Simulation summary

MnPd₈ (I4/mmm, No. 139), spins ferromagnetic by r²SCAN-L -> magnetization M 0.67 Bohr magnetons per atom
Mn₄Hg₂SeTe₅ (Cm, No. 8) by HSE06 -> magnetization M 1.67 Bohr magnetons per atom
iron dichloride (P2₁, No. 4) by HSE06 (remark: not the ground state) -> magnetization M 0.00 Bohr magnetons per atom [measured: FeCl2 (R-3m): saturation moment per atom = 1.467 μB (single crystal, in a saturating field, 4.2 K, saturation magnetisation above the metamagnetic transition)]
MgHgMn₂Te₄ (R3m, No. 160) by LDA (remark: not the ground state) -> magnetization M 1.25 Bohr magnetons per atom
MnPt₂Ni₃ (Pmmm, No. 47), at 4 GPa by PBEsol (remark: doubtful) -> magnetization M 0.70 Bohr magnetons per atom
Fe6GaTl (P4/mmm), -1.5% biaxial strain in the (001) plane by HSE06 -> magnetization M 2.06 Bohr magnetons per atom
SrOsF₆ (R3̄, No. 148) by HISS -> magnetization M 0.25 Bohr magnetons per atom
MnPd₂Al₄ (R3̄m, No. 166), spins alternating (0001) planes by HSE06 -> magnetization M 0.00 Bohr magnetons per atom
Mn₃FeIr₁₂ (Im3̄m, No. 229) by PBEsol (remark: doubtful) -> magnetization M 0.35 Bohr magnetons per atom
L12 Fe₃Ga (Pm3̄m, No. 221), +2% uniaxial strain along [110] by OFR2 -> magnetization M 1.75 Bohr magnetons per atom
FeB-type manganese monoboride (Pnma, No. 62), +0.75% biaxial strain in the (010) plane by PBEsol -> magnetization M 0.89 Bohr magnetons per atom [measured: unstrained MnB (Pnma): saturation moment per atom = 0.9153 μB (polycrystal, 96.2% dense, 5 K, SQUID magnetometry)]
Na₂NiCl₅ (I4mm, No. 107) by PBEsol (remark: doubtful: it relaxed to a cell whose proportions differ from the given one's by over 8%) -> magnetization M 0.12 Bohr magnetons per atom
rock-salt terbium monotelluride by PBEsol (remark: doubtful: the cells may be in different spin or electronic states, so their differences needn't come from the stated change) -> magnetization M 2.81 Bohr magnetons per atom
Co₄PtPd₂Ni₃ (P4mm, No. 99), at 10 GPa by PBEsol -> magnetization M 0.98 Bohr magnetons per atom
Mn₃Rh (P4̄m2, No. 115) by BEEF-vdW -> magnetization M 0.00 Bohr magnetons per atom
Fe₂MnPt (Fm3̄m, No. 225) by rVV10 -> magnetization M 2.24 Bohr magnetons per atom